First-principles data

Formula	Space group	Case	expt.	Functional	Remark	Result
TiPd₁₂Sn₃	P4/mmm	Sb atom occupying a Sn lattice site (Sb(Sn)) (site 2 of 2), 1 in 6	-	SOGGA	-	D(E) averaged from about 0.4 eV below to about 0.4 eV above EF 0.328 states/eV per atom
CrAu₂	I4/mmm	neutral Au on the Cr site (Au(Cr)), 24-atom cell	-	OFR2	-	D(E) averaged from about 0.4 eV below to about 0.4 eV above EF 0.582 states/eV per atom; spin polarization near the Fermi level 13.42 %; total spin magnetic moment of the cell 3.981 μB; maximum local spin moment 3.645 μB
U2PtC2	I4/mmm	neutral U vacancy, 25-atom cell	-	DFT-PBEsol	-	D(E) averaged from about 0.4 eV below to about 0.4 eV above EF 1.681 states/eV per atom; spin polarization near the Fermi level 43.69 %; total spin magnetic moment of the cell 8.081 μB; maximum local spin moment 0.858 μB
Mg₆In₈Ga	R-3	-	-	DFT-PBEsol	-	D(E) averaged from about 0.4 eV below to about 0.4 eV above EF 0.401 states/eV per atom
L21 CrRu₂Sn	-	-	-	DFT-r2SCAN	not the ground state	D(E) averaged from about 0.4 eV below to about 0.4 eV above EF 0.327 states/eV per atom; spin polarization near the Fermi level 76.70 %; maximum local spin moment 2.576 μB; orbital contribution to the magnetic moment of the most magnetic element -0.004 μB
FeAl	Imma	-	FeAl (Pm-3m): ordered moment 0 μB (for Fe)	DFT-r2SCAN	-	D(E) averaged from about 0.4 eV below to about 0.4 eV above EF 0.613 states/eV per atom; spin polarization near the Fermi level -54.39 %; maximum local spin moment 2.275 μB
Mg₈YAg₄	C2/m	neutral Ag monovacancy (V(Ag)), 26-atom cell	-	DFT-r2SCAN	-	D(E) averaged from about 0.4 eV below to about 0.4 eV above EF 0.499 states/eV per atom
Cu₃AsS₄	P-43m	-	-	mBEEF	-	D(E) averaged from about 0.4 eV below to about 0.4 eV above EF 0.351 states/eV per atom
Y₅Pd₄Ga	P4/mmm	neutral Y monovacancy (V(Y)) (site 1 of 3), 40-atom cell	-	r²SCAN+rVV10	-	D(E) averaged from about 0.4 eV below to about 0.4 eV above EF 0.551 states/eV per atom
ZnAl3	C2/m	Ga substituting for Zn, 1 in 9	-	DFT-HSE06	-	D(E) averaged from about 0.4 eV below to about 0.4 eV above EF 0.330 states/eV per atom
BaMg₂Ag₄	I4/mmm	neutral H interstitial (Hᵢ), 28-atom cell	-	DFT-r2SCAN	-	D(E) averaged from about 0.4 eV below to about 0.4 eV above EF 0.355 states/eV per atom
Ti₄WCo₃	P4/mmm	Zr atom occupying a Ti lattice site (Zr(Ti)) (next to 4 Co, 6 Ti and 4 W), 1 in 16	-	DFT-PBEsol	-	D(E) averaged from about 0.4 eV below to about 0.4 eV above EF 1.023 states/eV per atom